Simulation summary

Within HSE, CrBO3 (R-3c) is found to have a calculated smallest direct gap of 4.64 eV. Within HSE, Ca2ZnAs2 (Cmc21) is found to have a calculated smallest direct gap of 1.64 eV. Within GGA-PBE, BaZrF6 (P63/mmc) is found to have a calculated smallest direct gap of 6.85 eV. Within HSE, Ra2YBiO6 (Fm-3m) is found to have a calculated smallest direct gap of 3.65 eV. Cs2TeI6 (Fm-3m) was studied in HSE, where its calculated smallest direct gap equals 2.07 eV. Within HSE, TlAgF6 (R-3) is found to have a calculated smallest direct gap of 2.59 eV. Within HSE, Pb2AlCl7 (P31m) is found to have a calculated smallest direct gap of 4.47 eV. Within HSE, RbHSO3 (R3m) is found to have a calculated smallest direct gap of 7.89 eV. Cs2MgF4 (I4/mmm) was studied in HSE, where its calculated smallest direct gap equals 8.38 eV, its crystal density equals 4.59 g/cc and its ΔE vs. competing phases equals 12 meV/atom. In experiments on BiCdO2I (alloy, I4/mmm), the band gap is 2.52 eV (nanostructure, optical absorption edge). BiCdO2I (P21/m) was studied in HSE, where its calculated smallest direct gap equals 3.42 eV. Rb5Au3O2 (Pbam) was studied in r2SCAN+rVV10, where its calculated smallest direct gap equals 1.12 eV. Cs2PbMnF6 (Fm-3m) was studied in r2SCANh, where its calculated smallest direct gap equals 4.59 eV and its crystal density equals 5.64 g/cc.